DFT results

Ta$_2$NbO$_6$ (tantalum niobium oxide) (P4$_2$/mnm), (101) face, 8.6 Å slab
functional: SCAN+rVV10
calculated minimum direct band gap: 0.321 eV

Sr-Pd compound Sr$_2$Pd (I4/mcm), (100) face, 14.9 Å slab
functional: vdW-DF-cx
E$_{vac}$ − E$_F$: 2.50 eV

Sc-Pd-Cu compound ScPdCu$_4$ (F-43m)
functional: MS2
N(E) within ~0.4 eV of E$_F$: 0.535 states/eV per atom

tetradymite-type Sb$_2$SeTe$_2$, point defect W$_{Sb}$, substituted fraction x = 1/14
functional: HSE06
calculated largest eigenvalue gap in the neighborhood of the Fermi level: 0.417 eV
calculated electronic gap between occupied and empty levels: 0.417 eV
net μ$_{spin}$ per cell: 3 μ_B
maximum site-projected spin moment: 1.758 μ_B
experiment: undoped Sb2SeTe2 (R-3m): band gap = 0.34 eV (296 K, optical transmission)

Ga$_2$Sc$_2$GeO$_8$ (C2/m), neutral point defect Sc$_{Ga}$, 26 atoms per supercell, pure elements as reference
functional: HSE06
remark: doubtful: it includes the strain energy of another functional's geometry
defect formation energy: -4.27 eV

Ti4Nb4Mo7Pb (Cmmm), middle pair
functional: r²SCAN
minimum Pb–Pb separation: 4.523 angstrom

Ta-Au compound Ta$_3$Au$_2$ (I4/mmm), neutral point defect V$_{Ta}$ (next to 2 Au and 12 Ta), 25-site supercell
functional: r²SCAN
N(E) within ~0.4 eV of E$_F$: 0.573 states/eV per atom

Co$_3$NiSe$_8$ (cobalt nickel selenide) (C2/m)
functional: rVV10
cell volume per atom: 18.8 A^3/atom

TaCrN (tantalum chromium nitride) (P31m), point defect S$_{N}$ (site 2 of 2), substituted fraction x = 1/9
functional: r²SCAN
lattice parameter a: 5.152 angstrom
lattice constant c: 4.578 angstrom
average distance from the dopant site to its 6 nearest neighbors: 2.365 angstrom
relative change in volume per atom: 2.095 %

Ge5Si2 (Cm), neutral Si vacancy (site 2 of 4), 42-atom cell, Ge-rich
functional: SevenNet-l3i5 (machine-learned potential)
defect formation energy: 1.46 eV

Hf-Ti-Sn compound HfTi$_6$Sn$_4$ (R-3m)
functional: r²SCAN
N(E) within ~0.4 eV of E$_F$: 0.962 states/eV per atom

Sc-Pt-Zn compound Sc$_5$Pt$_4$Zn (P4/mmm), point defect Co$_{Pt}$ (next to 5 Pt, 8 Sc and 1 Zn), substituted fraction x = 1/16
functional: r²SCAN
lattice parameter a: 3.339 angstrom
lattice constant c: 15.93 angstrom
average distance from the dopant site to its 14 nearest neighbors: 3.016 angstrom
relative change in volume per atom: -0.337 %

AlB$_5$N$_6$ (P3m1), point defect Si$_{B}$ (site 3 of 5), 20% Si doping
functional: LDA
remark: doubtful
net μ$_{spin}$ per cell: 0.091 μ_B
maximum site-projected spin moment: 0.071 μ_B

Mg-Cu-Zn compound Mg$_3$Cu$_8$Zn (Cm), neutral point defect V$_{Cu}$ (site 5 of 6), 36-site supercell
functional: r²SCAN+D3(BJ)
N(E) within ~0.4 eV of E$_F$: 0.348 states/eV per atom

SrCaGaSi (strontium calcium gallium silicide) (Amm2), neutral point defect Si$_{Ga}$, 28 atoms per supercell, pure elements as reference
functional: N12
remark: doubtful: it includes the strain energy of another functional's geometry
defect formation energy: -0.01 eV

SnGeTe$_2$ (Pm), point defect In$_{Ge}$ (site 2 of 2), substituted fraction x = 1/8
functional: r²SCAN-L
remark: doubtful: it includes the strain energy of another functional's geometry
substitutional energy: -0.50 eV